First-principles data

[DFT-r2SCAN] Al8Co2Rh4PtRu (P2/m): crystallographic density Dx = 8.392 g cm⁻³, average nearest-neighbor distance ⟨dNN⟩ = 2.507 angstrom, lattice parameter a = 7.227 angstrom, b-axis lattice constant = 4.176 angstrom, cell parameter along the c axis = 7.241 angstrom, angle between the a and c axes of the conventional cell = 109.4 °
[DFT-r2SCAN] FeCo3Ga2 (P4/mmm), (101) surface, 8.1 Å film: average nearest-neighbor distance ⟨dNN⟩ = 2.436 angstrom, vertical distance between the film's topmost and bottommost nuclei = 7.122 angstrom, smallest interatomic separation = 2.416 angstrom
[DFT-HSE06] Zr2Ni2Ag (P4/mbm), Al substituting for Ni, 1 in 12: D(E) averaged from about 0.4 eV below to about 0.4 eV above EF = 0.588 states/eV per atom
[DFT-r2SCAN] CuRh2Ge (Fm-3m), Fe substitutional on Rh (FeRh), 1-in-16 replacement: lattice parameter a = 5.935 angstrom, ⟨dNN⟩ (dopant site, 8-fold coordination) = 2.593 angstrom, lattice volume change on a per-atom basis = 0.137 %
[MN15-L] CoSrSi (P4/nmm), neutral Si-on-Co antisite (SiCo), supercell of 24 atoms: D(E) averaged from about 0.4 eV below to about 0.4 eV above EF = 0.642 states/eV per atom
[r2SCAN+SOC] IrRu5 (P-62m): mean atomic volume = 13.6 Å^3/atom
[PET-OMat-S (machine-learned potential)] InV4C2As (P-6m2) (remark: without LO-TO splitting): highest phonon wavenumber at q = 0 (without LO–TO splitting) = 647 cm^-1
[optB86b-vdW] Al9Ru2Y3 (Immm), neutral Y vacancy (VY) (17-fold site), supercell of 42 atoms: D(E) averaged from about 0.4 eV below to about 0.4 eV above EF = 0.479 states/eV per atom
[DFT-HSE06] h-boron nitride, free-standing 2D crystal, 5L: computed minimum direct band gap = 6.102 eV [expt.: BN (hexagonal (layered), P63/mmc): smallest direct gap 6.42 eV (film, 300 K, photocurrent excitation spectroscopy)]
[DFT-r2SCAN] LaFeO3 (lanthanum ferrite) (R-3c), (11-20) slab, 8.2 Å thick: D(E) averaged from about 0.2 eV below to about 0.2 eV above EF = 0.304 states/eV per atom, spin polarization near the Fermi level = -47.97 %, highest spin moment of any atom = 3.560 μ_B
[WC] Zn2LaSrSi2 (P-3m1), (11-20) slab, 8.4 Å thick: D(E) averaged from about 0.2 eV below to about 0.2 eV above EF = 0.503 states/eV per atom
[DFT (LDA)] Sc4GeTe3 (Cmmm): D(E) averaged from about 0.4 eV below to about 0.4 eV above EF = 0.519 states/eV per atom
[DFT-r2SCAN] Zn4Mg4S7Se (Pm), neutral S vacancy (VS) (site 7 of 7), 32-atom cell, chemical potentials of the pure elements: defect formation energy = 4.48 eV
[DFT-r2SCAN] TiZrSr2O6 (I4/m), (100) slab, 5.6 Å thick: CBM depth below vacuum = 1.62 eV
[DFT-PBEsol] AlPd4YMg2 (R-3m), (11-20) slab, 4.5 Å thick: computed band gap Eg = 0.00 eV
[DFT-r2SCAN] Bi4Ti (C2/c), (001) slab, 6.8 Å thick (remark: doubtful: the cells may differ in a second way, such as a distortion that only some of them made, so their differences needn't come from the stated change): D(E) averaged from about 0.2 eV below to about 0.2 eV above EF = 0.405 states/eV per atom